DFT results

Compound, Space group, Case, Functional, Remark, Calculated electronic band gap [eV], observed
C4 Nb1 Ta1 Ti2, "Pmmm, orthorhombic", at 16 GPa, PBEsol, -, 0.00, -
HfTiO4, P21/m, +2.4% biaxial strain in the (010) plane, PBE, -, 3.21, "HfTiO4 (orthorhombic, Pbcn): optical gap = 3.42 eV (film, as deposited, indirect allowed transition, XPS Hf:Ti 0.48:0.52, optical absorption)"
Nb3 Ni4 Si4 W1, "Pm, monoclinic", -2.4% isotropic strain within the (001) plane, LDA, -, 0.00, -
O4 Si1 Sn1, "P21, monoclinic", under uniaxial strain of +0.75% in the [001] direction, HSE06@PBE, -, 4.94, -
Ga1 In1 O3, "R-3, rhombohedral", under +3.38% shear between [1-100] and [11-20], PBE0, -, 3.71, "unstrained Ga1 In1 O3 (β-Ga2O3 type, C2/m): band gap = 3.3 eV (approximate)"
In2AlP2Sb, P3m1, on the lattice of In2AlAs2Sb, PBE+D3(BJ), -, 0.00, -
Ge2 N8 Si3 Sn1, "Pm, monoclinic", +1.2% isotropic strain within the (010) plane, PBE, -, 2.13, -
Ruddlesden-Popper strontium orthostannate, "I4/mmm, tetragonal", -1.5% isotropic strain within the (001) plane, HSE06@PBE, -, 4.33, "unstrained Sr2SnO4 (Cmce): optical gap = 4.6 eV (roughly, at an unstated temperature, by optical absorption)"
In1 N2 Y1, "R-3m, rhombohedral", at 4.5 GPa, HSE06@PBE, -, 2.99, -
tetragonal strontium titanate, -, -, PBEsol, -, 1.87, "band gap = 3.26 eV (perovskite, single crystal, 3 K, optical absorption)"
Cd1 Mg3 S3 Se1, "Amm2, orthorhombic", -, PBE+D3(BJ), -, 1.91, -
wurtzite SiGe, P63mc, +2.4% biaxial strain in the (11-20) plane, LDA, doubtful: the gap is so narrow that the bands may be crossed or inverted, 0.11, "Si0.5Ge0.5 (alloy, amorphous): optical gap = 1.45 eV (film, hydrogenated a-Si,Ge:H, about 50 at.% Ge, glow discharge, Tauc plot)"
hafnium diboride, "P6/mmm, hexagonal", keeping the NbB2 lattice, RPBE, -, 0.00, "unstrained HfB2 (P6/mmm): band gap = 0 eV (a metal, no gap)"
SnPbS2, P4/mmm, -, HSEsol, "doubtful: the step to a band edge, which was taken from another method's bands, may not hold here", 0.00, SnPbS2 (Pnma): optical gap = 1.05 eV
BeO, P42/mnm, "+2% biaxial strain in the (001) plane, other dimensions held", HSE06@PBE, -, 8.70, "unstrained BeO (P63mc): band gap = 10.59 eV (ground-state structure, not zinc-blende; at Γ)"
lead metastannate, "I4/m, tetragonal", -3% isotropic strain within the (001) plane, HSE06@PBE, -, 2.58, "unstrained PbSnO3 (Fd-3m): band gap = 2.8 eV (powder, UV-vis diffuse reflectance)"
E-phase TiNiSi, -, -2% isotropic strain within the (001) plane, PBE, -, 0.00, -
Ge4 S1 Se2 Te1, "Pm, monoclinic", under uniaxial strain of +1.5% in the [010] direction, HSE06@PBE, -, 0.84, -
C1 Pb1 Sn1 Ta1, "P3m1, trigonal", -, revPBE, -, 0.00, -
Cd1 Li2 O4 Si1, "C2/m, monoclinic", -, PBE, -, 2.16, -
NaCl-type lithium iodide, -, -, GW (G0W0 from PBE), -, 6.08, band gap = 5.9 eV
GeSi2O6, C222, -0.8% biaxial strain in the (010) plane, HSE06@PBE, -, 6.39, -
PZT 50/50, "P4/mmm, tetragonal", -, revPBE, -, 1.66, -
Cd1 Hg1 S1 Se1, "P3m1, trigonal", -2% isotropic strain within the (0001) plane, PBE, -, 0.00, -